{"formula": "Cu2HgGeTe2SSe", "sg": "Cm", "case": "+2.4% uniaxial strain along [001]", "xc": "HSE06", "remark": "doubtful", "calculated E_g (direct) [eV]": 0.501}
{"formula": "monoclinic InAl₃P₂Sb₂", "sg": "No. 8", "case": "biaxially strained by -1% in the (001) plane", "xc": "evGW@r²SCAN", "calculated E_g (direct) [eV]": 1.931}
{"formula": "cubic LiScC", "sg": "No. 216", "case": "+2% strain applied along the [111] axis", "xc": "PBE0", "calculated E_g (direct) [eV]": 2.323}
{"formula": "orthorhombic Al₅As₃Sb₂", "sg": "No. 44", "case": "in the Ga₅As₃Sb₂ lattice", "xc": "HISS+SOC", "calculated E_g (direct) [eV]": 1.551}
{"formula": "tetragonal Ga₂Se₃ (gallium(III) selenide)", "sg": "No. 109", "case": "+2.4% (001) biaxial strain, out-of-plane dimension fixed", "xc": "PBEsol", "calculated E_g (direct) [eV]": 1.673, "observed": "unstrained Ga2Se3 (α, sphalerite, F-43m): smallest direct gap 2.1 eV"}
{"formula": "3R-WS2", "sg": "R3m", "case": "+1.2% uniaxial strain along [1-100]", "xc": "HSE06+D3(BJ)", "calculated E_g (direct) [eV]": 2.255, "observed": "unstrained WS2 (3R, R3m): smallest direct gap 2.06 eV (77 K, A exciton transition energy, exciton binding not added)"}
{"formula": "NaPSe2", "sg": "R-3m", "case": "on the lattice of NaAsSe2", "xc": "LC-ωPBE", "calculated E_g (direct) [eV]": 5.614}
{"formula": "Rb2AuCuSe2", "sg": "C2/m", "case": "+2% uniaxial strain along [100]", "xc": "DD-r²SCANH", "calculated E_g (direct) [eV]": 3.134}
{"formula": "orthorhombic MgZn₂S₂Te", "sg": "No. 44", "xc": "RS-DDH+SOC", "calculated E_g (direct) [eV]": 2.338}
{"formula": "orthorhombic perovskite strontium zirconate", "sg": "No. 62", "case": "biaxially strained by -1% in the (001) plane", "xc": "evGW0@r²SCAN", "calculated E_g (direct) [eV]": 5.741}
{"formula": "tetragonal MgZnGeSe₄", "sg": "No. 82", "xc": "mTASK", "calculated E_g (direct) [eV]": 3.270}
{"formula": "Ag6AsPS8", "sg": "Pm", "xc": "PBEsol", "calculated E_g (direct) [eV]": 0.513}
{"formula": "monoclinic HgZn₂Se₃", "sg": "No. 5", "xc": "HSE06", "calculated E_g (direct) [eV]": 1.772}
{"formula": "orthorhombic CsK₃Cl₄", "sg": "No. 65", "case": "biaxially strained by +4.5% in the (010) plane", "xc": "M11", "calculated E_g (direct) [eV]": 10.30}
{"formula": "cubic double perovskite strontium aluminum niobate", "case": "biaxially strained by +3% in the (111) plane", "xc": "r2SCAN", "calculated E_g (direct) [eV]": 3.184}
{"formula": "MgBeGe2Sb4", "sg": "I-4", "xc": "HSE06", "calculated E_g (direct) [eV]": 0.832, "orientationally averaged effective hole mass (harmonic average) [m_0]": 0.149}
{"formula": "zinc-blende gallium nitride", "case": "+0.75% strain applied along the [111] axis", "xc": "HSE06", "calculated E_g (direct) [eV]": 2.946, "observed": "unstrained GaN (β, F-43m): band gap 3.23 eV (300 K, direct)"}
{"formula": "trigonal MgZn₃Te₄", "sg": "No. 156", "xc": "evGW0@r²SCAN", "calculated E_g (direct) [eV]": 2.707, "observed": "MgZn3Te4 (alloy, F-43m): band gap 2.4 eV (UV-vis-NIR transmittance)"}
{"formula": "monoclinic In₂SeS", "sg": "No. 10", "xc": "PBEsol", "remark": "doubtful: it relaxed to a cell whose proportions differ from the given one's by over 8%", "calculated E_g (direct) [eV]": 1.198}
{"formula": "orthorhombic SnHfO₄", "sg": "No. 47", "case": "in the SnGeO₄ lattice", "xc": "HISS", "calculated E_g (direct) [eV]": 6.572}
{"formula": "rhombohedral In₂GaAlP₄", "sg": "No. 160", "case": "in the In₂GaAlAs₄ lattice", "xc": "PBEsol", "calculated E_g (direct) [eV]": 0.411}
{"formula": "TiSnS4", "sg": "P-3m1", "xc": "HSE06+D3(BJ)", "calculated E_g (direct) [eV]": 1.406}
{"formula": "CsZnTlF4", "sg": "I4mm", "case": "+3% uniaxial strain along [001], other dimensions held", "xc": "HISS+SOC", "calculated E_g (direct) [eV]": 5.780}
{"formula": "MgAg2GeSe4", "sg": "I-4", "case": "+0.8% uniaxial strain along [100]", "xc": "HSE06", "calculated E_g (direct) [eV]": 1.591, "strain-induced change in total energy [meV per atom]": 0.150, "uniaxial tensile stress (negative in compression) [GPa]": 0.226}
{"formula": "tetragonal HgCd₃Te₄", "sg": "No. 121", "xc": "HSEsol", "calculated E_g (direct) [eV]": 0.957, "observed": "Cd0.75Hg0.25Te (alloy, F-43m): optical gap 1.15 eV (film, electrodeposited as x = 0.72, annealed at 300 C with Hg loss, optical absorption)"}
{"formula": "monoclinic YCuSnSe₂S", "sg": "No. 9", "case": "biaxially strained by -1.2% in the (100) plane", "xc": "evGW@r²SCAN", "calculated E_g (direct) [eV]": 2.325}
{"formula": "cubic TiAuIn", "sg": "No. 216", "case": "biaxially strained by +1% in the (001) plane", "xc": "r²SCAN0", "calculated E_g (direct) [eV]": 1.870}
{"formula": "orthorhombic YAgS₂", "sg": "No. 19", "xc": "HSE06", "calculated E_g (direct) [eV]": 2.563}
{"formula": "TiAs2O6F2", "sg": "P-3", "case": "on the lattice of TiP2O6F2", "xc": "r2SCAN", "calculated E_g (direct) [eV]": 3.860}
{"formula": "CsAgMgTe2", "sg": "I-4m2", "case": "+3% uniaxial strain along [100], other dimensions held", "xc": "HSE06", "calculated E_g (direct) [eV]": 2.337}
{"formula": "orthorhombic Ca₂AsF", "sg": "No. 59", "case": "in the Ca₂PF lattice", "xc": "DD-PBE0", "calculated E_g (direct) [eV]": 1.893}
{"formula": "orthorhombic PbSnSe₂", "sg": "No. 59", "xc": "HSE06", "calculated E_g (direct) [eV]": 0.185}